Calculated properties

[TPSS] Cd3Se5Zn2 in R3m, +1.5% biaxial strain in the (11-20) plane: theoretical VBM–CBM gap = 0.68 eV [experiment: Cd0.6Zn0.4Se (alloy, hexagonal wurtzite, P63mc): band gap 2.2 eV (film, 300 K, optical transmission)]
[r²SCAN] Zr2Ga3Al3 in P-4m2: mean density of states in a window of roughly ±0.2 eV centred on EF = 0.443 states/eV per atom
[PET-OMat-S (machine-learned potential)] Cu2Li2S4W in I-42m: bulk elastic modulus = 47 GPa
[PBE0@PBE] MgCdZnO3 in Imm2: theoretical VBM–CBM gap = 2.95 eV
[Stillinger-Weber (force field)] sphalerite (SZn): energy relative to the P63mc (form 1) phase = -0.02 meV/atom
[rVV10] Al2C3Hf5 in R-3m, -3.6% biaxial strain in the (0001) plane (remark: doubtful): mean density of states in a window of roughly ±0.2 eV centred on EF = 0.292 states/eV per atom
[r²SCAN] N7Ti6Zr in C2/m, -1.6% biaxial strain in the (001) plane: cell length a = 13.06 Å, b lattice parameter = 2.985 Å, lattice parameter c = 7.504 Å, volumetric mass density = 5.819 g/cm^3, mean nearest-neighbour (NN) spacing = 2.082 Å, minimum first-shell distance around Ti = 2.031 Å
[GGA-PBEsol] spinel In2NiS4, -1.5% uniaxial strain along [111]: V/N = 19.8 Å3/atom
[DFT-LDA] rock-salt SbSc: bulk elastic modulus = 77 GPa [experiment: bulk modulus 58 GPa (powder, synchrotron X-ray diffraction under pressure)]
[Tersoff (force field)] GeSi in Imm2, -0.5% biaxial strain in the (001) plane: E_strained − E_unstrained = 0.621 meV/atom, average of the two in-plane principal stresses (tension taken as positive) = -0.884 GPa
[GGA-PBE] hexagonal ILiO3, +2% biaxial strain in the (0001) plane: low-frequency dielectric constant = 8.2 [experiment: unstrained ILiO3 (P63): static permittivity 6.6 (for longitudinal-wave transducer element)]
[GGA-PBE] Li in Fm-3m, +3% biaxial strain in the (111) plane, other dimensions held: mean density of states in a window of roughly ±0.2 eV centred on EF = 0.486 states/eV per atom, average Fermi velocity = 8.411 10⁵ m/s, E_strained − E_unstrained = 4.248 meV/atom, average of the two in-plane principal stresses (tension taken as positive) = 0.966 GPa
[r²SCAN] TiHfCN in Pm, +0.8% uniaxial strain along [001]: cell length a = 6.311 Å, b lattice parameter = 4.413 Å, lattice parameter c = 7.098 Å, volumetric mass density = 9.476 g/cm^3, mean nearest-neighbour (NN) spacing = 2.186 Å, minimum first-shell distance around Hf = 2.200 Å
[GGA-PBEsol] Co2Mo in Fd-3m: V/N = 11.6 Å3/atom
[DFT-LDA] C2PrRu3 in P6/mmm: net magnetic moment μ = 0.28 μ_B/atom
[HSE06@PBE] GaIn3Se4 in P3m1, +2% uniaxial strain along [11-20], other dimensions held: theoretical minimum direct band gap = 0.809 eV
[GGA-PBE] MoNbTe4, sheet: mean nearest-neighbour (NN) spacing = 2.782 Å, thickness between the outermost atoms = 4.266 Å, cell length a = 3.357 Å, b lattice parameter = 6.575 Å, average Nb-site bond length (8 nearest neighbors) = 2.869 Å
[DFT-LDA] CsCl-type RuSi: polycrystalline longitudinal elastic wave velocity vl = 7.129 km/s, transverse wave speed cT in a polycrystalline solid = 3.706 km/s, Debye temperature (elastic) = 537.0 K
[GGA-PBE] AlCu2GaO4 in P-3m1, +2% uniaxial strain along [0001]: theoretical VBM–CBM gap = 1.24 eV [experiment: unstrained CuAl0.5Ga0.5O2 (alloy, R-3m): band gap 2.84 eV (optical absorption)]
[GGA-PBE] HfO6Pb2Zr in R3m (remark: without LO-TO splitting): highest Γ-point phonon frequency = 776 cm-1
[r2SCAN+D3(BJ)] Cl8HfZr in P2, +0.75% biaxial strain in the (001) plane (remark: doubtful): me* = 7.22 m₀
[HSE06@PBE] CSi2O6 in C222: theoretical VBM–CBM gap = 7.90 eV
[MS2] wurtzite AlN in P6_3mc: E_f = -1.48 eV atom⁻¹ [experiment: formation enthalpy -318.6 kJ/mol (hexagonal)]
[DFT-LDA] AlGaP2 in P-4m2, at 1.5 GPa: V/N = 19.5 Å3/atom
[HSE06@PBE] wurtzite GaN, -1.5% uniaxial strain along [0001]: theoretical VBM–CBM gap = 3.25 eV [experiment: unstrained GaN (2H, P63mc): band gap 3.39 eV (300 K)]
[revPBE] W2Mo in P-3m1: mean density of states in a window of roughly ±0.2 eV centred on EF = 0.495 states/eV per atom, average Fermi velocity = 7.902 10⁵ m/s
[r²SCAN] CdLi2Pd in Fm-3m (remark: without LO-TO splitting): highest Γ-point phonon frequency = 400 cm-1
[r²SCAN] RbPbInP2 in P-4m2: mean density of states in a window of roughly ±0.2 eV centred on EF = 0.314 states/eV per atom
[GGA-PBE] FeCo3Pd2 in P3m1: mean density of states in a window of roughly ±0.4 eV centred on EF = 1.025 states/eV per atom, spin polarization near the Fermi level = -46.87 %, largest on-site spin moment = 2.873 μB
[WC] NNb in Fm-3m, at 4.5 GPa: mean density of states in a window of roughly ±0.2 eV centred on EF = 0.463 states/eV per atom
[SevenNet-l3i5 (machine-learned potential)] LiSbSeTe in P3m1: second-order elastic constant C44 = 9.76 GPa
[MACE-MPA-0 (machine-learned potential)] FeNi3 in I4/mmm: E_f = -0.08 eV atom⁻¹